crystal  symmetry  system  method  result  experiment
Ta3LiO8  Pma2, no. 28  NSP calculation  r2SCANh  volume 12.2 Å³/atom  Ta3LiO8 (C2/c): volume 11.41 Å³/atom (diffraction)
zinc-blende copper(I) iodide  -  -  HSE06  calculated least direct gap 2.67 eV  band gap 2.95 eV (298 K)
ZrAg2Cs2Te4  C222, no. 21  -  HSE06+D3  formation energy -0.89 eV/atom  -
(10-10)-oriented GaCo3Nb2 surface  P6_3/mmc, no. 194  -  r2SCAN  work function 4.53 eV  -
Co2FeMn  Fm-3m, no. 225  -  r2SCAN  density 8.26 g/cm³; energy above competing phases 19 meV/atom; cohesive energy 4.54 eV/atom; states at Fermi level 0.39 per eV per atom  -
V3CaO5  Cmcm, no. 63  -  HSE06  volume 10.4 Å³/atom  -
bcc Fe  Im-3m  -  r2SCAN  shear modulus 66 GPa; Young's modulus 177 GPa  shear modulus 81.4 GPa (polycrystal, 293 K, soft), Young's modulus 206 GPa (commercially pure)
Heusler AlCu2Sc  -  -  r2SCAN  calculated band gap once filled with Li 0.00 eV  -
InSiS3  I4/m, no. 87  -  r2SCAN+rVV10  formation energy -0.65 eV/atom  -
(0001)-oriented zirconium nitride fluoride surface  R-3m, no. 166  -  r2SCAN  ionization potential 6.25 eV  -
Mn2TmO5  Pbam, no. 55  -  r2SCAN+U  formation energy -2.71 eV/atom  -
NbNaS2  P6_3/mmc, no. 194  -  r2SCAN  energy to give off solid S 2.55 eV per S atom; mass that the first step gives off as S 26.7 %  -
(110)-oriented RhSr2 surface  Fm-3m, no. 225  -  r2SCAN  surface energy 0.55 J/m2  -
Rh12BaSi6  R-3m, no. 166  -  r2SCAN  magnetic moment 0.00 μB/atom  -
In3O4  Fd-3m, no. 227  -  the RPA on formation and cohesion (on r2SCAN's orbitals)  cohesive energy by the RPA 4.10 eV per atom  -
Al16Rh7Hf6  Fm-3m, no. 225  -  PBEsol+DMFT at 600 K with a fixed double counting, paramagnetic  paramagnet's gap by DMFT 0.0 eV; mass enhancement by DMFT 1.02; electronic heat capacity coefficient γ by DMFT, per formula unit 44.5 mJ/(mol K²); largest instantaneous local moment along one axis by DMFT 1.13 μB; paramagnet's largest lasting local moment along one axis by DMFT 0.00 μB  -
Rh2Co  Immm, no. 71  double counting: fixed, bands: pbesol, kelvin: 600  PBEsol+DMFT at 600 K with a fixed double counting, paramagnetic  paramagnet's gap by DMFT 0.0 eV; mass enhancement by DMFT 1.82; electronic heat capacity coefficient γ by DMFT, per formula unit 22.9 mJ/(mol K²); paramagnet's largest lasting local moment along one axis by DMFT 0.89 μB; largest instantaneous local moment along one axis by DMFT 1.73 μB  -
dicalcium plumbide  Pnma, no. 62  -  HSE06  calculated band gap 0.37 eV  band gap 0.46 eV (PbCl2 type)
arsenic  I-43m, no. 217  -  diffusion Monte Carlo on cohesion (with LDA's fixed nodes, against r2SCAN+rVV10)  correction by diffusion Monte Carlo to the cohesive energy -0.14 eV per atom  -
Ba3Zr2S7  I4/mmm  -  HSE06  calculated least direct gap 1.57 eV  Ba3Zr2S7 (P42/mnm): band gap 1.28 eV (single crystal, 295 K, photoluminescence peak)
Zr8N5  P-4m2, no. 115  -  derived from r2SCAN and from the RPA on formation and cohesion (on r2SCAN's orbitals)  disagreement between the RPA's formation energy and the functional's 0.085 eV per atom  -
V7Ti  R-3m, no. 166  -  r2SCAN  magnetic moment 0.00 μB/atom  -
C15 NbCo2  Fd-3m  -  r2SCAN  volume 13.0 Å³/atom  volume 12.95 Å³/atom (diffraction)
(110)-oriented InCa surface  Pm-3m, no. 221  -  r2SCAN  work function 3.17 eV  -